{"compound": "LiC2O2", "space_group": "#12", "method": "r2SCAN", "average volume per atom [A^3/atom]": 11.0}
{"compound": "GaAu2MgBa", "space_group": "#119", "method": "r2SCAN", "average volume per atom [A^3/atom]": 24.0}
{"compound": "TiAg2K2S4", "space_group": "#21", "method": "r2SCAN+rVV10", "average volume per atom [A^3/atom]": 24.6}
{"compound": "Nb5Mo", "space_group": "P4/mmm", "method": "r2SCAN", "average volume per atom [A^3/atom]": 17.5}
{"compound": "silver gallium sulfide (AgGaS2)", "space_group": "#31", "method": "r2SCAN", "average volume per atom [A^3/atom]": 21.8, "experiment": "AgGaS2 (I-42d): volume 21.30 Å³/atom (diffraction)"}
{"compound": "In4Rh2La3", "space_group": "#174", "method": "r2SCAN", "average volume per atom [A^3/atom]": 24.9}
{"compound": "SnPd2La", "space_group": "#62", "method": "r2SCAN", "average volume per atom [A^3/atom]": 22.2}
{"compound": "BaSrAu2Sb2", "space_group": "P-3m1", "method": "r2SCAN+rVV10", "average volume per atom [A^3/atom]": 29.1}
{"compound": "C16H16Cl2N4", "space_group": "P-1", "method": "r2SCAN+rVV10", "average volume per atom [A^3/atom]": 10.2}
{"compound": "Ag3Sc", "space_group": "#59", "method": "r2SCAN", "average volume per atom [A^3/atom]": 18.1}
{"compound": "WV6Si", "space_group": "#200", "method": "r2SCAN", "average volume per atom [A^3/atom]": 13.5}
{"compound": "AlWFe2", "space_group": "#225", "method": "r2SCAN", "average volume per atom [A^3/atom]": 12.8}